Pt7Al (space group Fm-3m)
functional: DFT (r2SCAN)
mean atomic volume: 15.1 A^3/atom

Ba2OSe (space group P4/nmm)
functional: SevenNet-0 (machine-learned potential)
mean atomic volume: 30.7 A^3/atom

W2SSe3 (space group Imm2)
functional: GFN1-xTB (tight binding)
mean atomic volume: 18.4 A^3/atom

TiAg (space group Pm-3m)
functional: DFT (r2SCAN)
mean atomic volume: 17.5 A^3/atom
measured: TiAg (P4/mmm): volume 17.17 Å³/atom (diffraction)

NiPt2PdSi4 (space group Pm)
functional: DFT (PBEsol)
mean atomic volume: 14.1 A^3/atom

Cs2SiF6 (space group Fm-3m)
functional: SevenNet-l3i5 (machine-learned potential)
mean atomic volume: 20.7 A^3/atom
measured: volume 19.52 Å³/atom (diffraction)

BaPdSe2O6 (space group C2/c)
functional: DFT (r2SCAN)
mean atomic volume: 17.3 A^3/atom

URuGa5 (space group P4/mmm)
functional: DFT (LDA)
remark: not the ground state; doubtful
mean atomic volume: 17.0 A^3/atom